crystal, symmetry, system, theory, remark, result, expt.
beta-Ga2O3, C2/m, (010) plane strained biaxially by +1.5%, PET-OMAD-S (machine-learned potential), -, cell volume per atom 11 Å³ per atom, "unstrained Ga2O3 (C2/m): volume 10.44 Å³/atom (273 K, diffraction)"
AgAuAl2O4, P-6m2, -, PBEsol+D3, -, effective mass of electrons 0.52 m_e, -
InGa2P3, I-4m2, "+2.4% biaxial strain in the (001) plane, other dimensions held", DFT-PBEsol, -, calculated band gap Eg 0.9 eV, -
Sc5SbAs4, Immm, -, DFT-HSE06, -, calculated band gap Eg 0.0 eV, -
Cd3ZnSTe3, R3m, -, r²SCAN+D4+SOC, doubtful: it includes the strain energy of another functional's geometry, heat of formation -0.6 eV/atom, -
AgInSe2, R-3m, +0.75% uniaxial strain along [1-100], DFT-r2SCAN, without LO-TO splitting, top zone-centre optical mode 174 1/cm, "unstrained AgInSe2 (I-42d): highest zone-centre phonon 219 cm⁻¹ (single crystal, polarised far-infrared reflectivity at room temperature)"
Na7SbO6, R3, -, DFT-HSE06, -, calculated smallest valence-to-conduction band gap at the same k-point 3.680 eV, -
Ba2FeO2F2, I4/mmm, -, DFT-PBEsol, -, isotropic aggregate VS 2.608 km s⁻¹; ΘD (elastic) 341.4 K, -
PtZn2, P-3m1, -, DFT-HSE06, -, lowest zone-center optical phonon frequency (negative if imaginary) 86.65 1/cm, -
HfPbGe2O8, C2/m, -, PET-OMAD-S (machine-learned potential), -, incompressibility 198 GPa, -
Sn2Si3, Cm, -, vdW-DF-cx, doubtful: it includes the strain energy of another functional's geometry, heat of formation 0.1 eV/atom, -
Ta4C2SiGe, P-6m2, -, DFT-PBEsol, -, incompressibility 231 GPa, -